Calculated properties

DFT (r2SCAN) predicts that CaNb2O6(10-11) surface (P-3, no. 147) has an ionization potential of 7.52 eV.

DFT (r2SCAN) predicts that ordered Mg0.5Zn0.5Br2(100) surface (I41cd, no. 110) has an ionization potential of 6.74 eV.

DFT (r2SCAN) gives Bi8SiF6(010) surface (C2/c, no. 15) an ionization potential of 4.48 eV.

r2SCAN+rVV10 gives the (001) surface of CsBaAsSe4 (Pnma) an ionization potential of 4.61 eV.

In the lab, the (100) surface of SnSe (Pnma) shows an ionisation energy of 4.92 eV (orthorhombic (GeS-type, Pnma), (100) face, XPS secondary cut-off). r2SCAN+rVV10 predicts that orthorhombic SnSe(100) surface (Pnma, no. 62) has an ionization potential of 4.91 eV.

r2SCAN+rVV10 gives the (31-2) surface of LiCa2Y2AsS4 (C2/m) an ionization potential of 4.29 eV.

r2SCAN+rVV10 gives PbSe3(301) surface (P-421m, no. 113) an ionization potential of 5.19 eV.

DFT (r2SCAN) predicts that orthorhombic perovskite AgNbO3(110) surface (Pbcm, no. 57) has an ionization potential of 5.56 eV.